{"formula": "stishovite (SiO2)", "sg": "P42/mnm", "experimental value": "volume 7.75 Å³/atom (diffraction)", "xc": "LDA", "V/N [Å3/atom]": 7.7}
{"formula": "orthorhombic hafnium zirconium niobium nitride HfZr2Nb2N5", "sg": "No. 71", "case": "ε_biax = +2% in the (001) plane", "xc": "PBEsol", "unit-cell parameter a [angstrom]": 3.211, "lattice constant b [angstrom]": 4.566, "unit cell dimension c [angstrom]": 15.60, "density [g cm⁻³]": 8.958, "mean nearest-neighbor separation [angstrom]": 2.222, "minimum first-shell distance around Nb [angstrom]": 2.196}
{"formula": "orthorhombic niobium vanadium oxide NbVO4", "sg": "No. 65", "xc": "WC", "N(E) within ~0.2 eV of E_F [states/eV per atom]": 0.658, "spin polarization ratio near the Fermi energy [%]": 92.43, "largest atomic spin magnetic moment [μB]": 1.390}
{"formula": "cubic mercury iron aluminum selenide HgFeAl4Se8", "sg": "No. 216", "case": "lattice parameters set to HgFeAl4S8 values", "xc": "r2SCAN+rVV10", "total magnetic moment per atom [Bohr magnetons per atom]": 0.29}
{"formula": "hexagonal YSbTe4", "sg": "No. 187", "xc": "PBE+D3(BJ)", "heat of formation [eV atom⁻¹]": -0.42}
{"formula": "rhombohedral SnSb2Te4", "sg": "No. 166", "xc": "LDA", "remark": "doubtful: the gap is so narrow that the bands may be crossed or inverted", "computed band gap E_g [eV]": 0.05}
{"formula": "NiFe", "sg": "C2/m", "experimental value": "Fe0.5Ni0.5 (alloy, Fm-3m): saturation moment per atom 1.65 μB (magnetisation)", "xc": "PW91", "total magnetic moment per atom [Bohr magnetons per atom]": 1.59}
{"formula": "tetragonal InB2AlN4", "sg": "No. 115", "xc": "PBE", "V/N [Å3/atom]": 9.2}
{"formula": "InGa3O6", "sg": "Cm", "case": "+1.5% biaxial strain in the (001) plane", "xc": "GFN1-xTB (tight binding)", "V/N [Å3/atom]": 12.1}
{"formula": "W2MoCrC4", "sg": "Pmm2", "case": "-1.5% biaxial strain in the (001) plane", "xc": "PBEsol", "N(E) within ~0.2 eV of E_F [states/eV per atom]": 0.213, "E_strained − E_unstrained [meV atom⁻¹]": 12.07, "mean in-plane stress σ_∥ (positive = tensile) [GPa]": -13.33}
{"formula": "tetragonal SnHfSi2O8", "sg": "No. 119", "xc": "HSE06@PBE", "computed E_g (direct) [eV]": 4.765}
{"formula": "Nb5MoC3N3", "sg": "P3m1", "case": "-1.5% biaxial strain in the (0001) plane", "xc": "SevenNet-l3i5 (machine-learned potential)", "V/N [Å3/atom]": 10.8}
{"formula": "In3AlGa2Se6", "case": "sheet", "xc": "rVV10", "harmonic average of the effective mass of holes over crystal directions [m₀]": 2.344}
{"formula": "hexagonal MnB2 (manganese diboride)", "sg": "No. 191", "case": "biaxially strained by +2.25% in the (0001) plane, cell otherwise fixed", "experimental value": "unstrained MnB2 (AlB2 type, P6/mmm): saturation moment per atom 0.0633 μB", "xc": "PBEsol", "total magnetic moment per atom [Bohr magnetons per atom]": 0.00}
{"formula": "SnGeS4", "sg": "P3m1", "xc": "PBE+D3(BJ)", "electron effective mass [m₀]": 0.36}
{"formula": "monoclinic ruthenium antimonide Ru3Sb4", "sg": "No. 12", "case": "uniaxial strain ∥ [010]: +0.75%", "xc": "PET-OMAD-S (machine-learned potential)", "V/N [Å3/atom]": 19.5}
{"formula": "cubic PTO", "case": "starting symmetry: Pmmm", "experimental value": "PbTiO3 (P4mm): volume 12.68 Å³/atom (298 K, diffraction)", "xc": "PBE", "V/N [Å3/atom]": 12.5}
{"formula": "Co2Pd", "sg": "P-3m1", "case": "+1.5% biaxial strain in the (0001) plane", "xc": "LDA", "total magnetic moment per atom [Bohr magnetons per atom]": 1.22}
{"formula": "TiF2Br2", "sg": "Cmmm", "case": "+1% biaxial strain in the (010) plane", "xc": "PET-OMAD-S+D3(BJ) (machine-learned potential)", "E_strained − E_unstrained [meV atom⁻¹]": 2.271, "mean in-plane stress σ_∥ (positive = tensile) [GPa]": 1.509}
{"formula": "rhombohedral BaSnF4 (barium tetrafluorostannate)", "sg": "No. 166", "xc": "PBEsol", "computed E_g (direct) [eV]": 3.840}
{"formula": "ordered Sn0.5Ge0.5Se", "case": "two-dimensional crystal", "xc": "HSEsol", "computed E_g (direct) [eV]": 1.643}
{"formula": "Sn5S2Se2Te", "sg": "Imm2", "case": "-1.5% biaxial strain in the (010) plane", "xc": "PBEsol", "V/N [Å3/atom]": 25.5}
{"formula": "cubic nickel aluminum germanide Ni2AlGe", "sg": "No. 225", "case": "lattice parameters set to Ni2MnGe values", "xc": "AM05", "N(E) within ~0.2 eV of E_F [states/eV per atom]": 0.338, "mean carrier speed at the Fermi energy [10⁵ m/s]": 7.167, "largest atomic spin magnetic moment [μB]": 0.000}
{"formula": "rhombohedral AuNaC2N2", "sg": "No. 148", "xc": "r2SCAN+D4", "V/N [Å3/atom]": 16.8}
{"formula": "trigonal indium gallium phosphide In5GaP6", "sg": "No. 156", "case": "uniaxial strain ∥ [0001]: +0.75%", "xc": "PBE+D4", "computed band gap E_g [eV]": 0.49}
{"formula": "tolbachite (cupric chloride)", "xc": "LDA", "remark": "doubtful: it includes the strain energy of another functional's geometry", "total-energy difference E − E_R-3m [meV atom⁻¹]": -38.11}
{"formula": "orthorhombic GaInAsSb", "sg": "No. 31", "xc": "PBEsol", "unit-cell parameter a [angstrom]": 4.293, "lattice constant b [angstrom]": 8.684, "unit cell dimension c [angstrom]": 6.051, "density [g cm⁻³]": 5.613, "mean nearest-neighbor separation [angstrom]": 2.556}
{"formula": "Be3CdO4", "sg": "Pm", "case": "+3% biaxial strain in the (001) plane", "xc": "PBEsol", "computed E_g (direct) [eV]": 1.851}
{"formula": "trigonal ordered Si0.5Ge0.5", "sg": "No. 156", "case": "biaxially strained by +1.5% in the (0001) plane, cell otherwise fixed", "experimental value": "Si0.5Ge0.5 (diamond-type random alloy, Fd-3m): highest zone-centre phonon 490 cm⁻¹ (film, 300 K, Raman scattering)", "xc": "PBEsol", "remark": "without LO-TO splitting", "highest Γ-point phonon frequency [1/cm]": 459}
{"formula": "hexagonal ordered Sn0.5Ge0.5", "sg": "No. 194", "xc": "LAK", "remark": "doubtful: it includes the strain energy of another functional's geometry", "heat of formation [eV atom⁻¹]": 0.46}
{"formula": "tetragonal ordered Ta0.5Nb0.5C", "sg": "No. 123", "xc": "PBE", "heat of formation [eV atom⁻¹]": -0.64}
{"formula": "monoclinic cadmium magnesium tin oxide Cd3MgSn2O8", "sg": "No. 6", "xc": "SevenNet-l3i5 (machine-learned potential)", "remark": "without LO-TO splitting", "highest Γ-point phonon frequency [1/cm]": 584}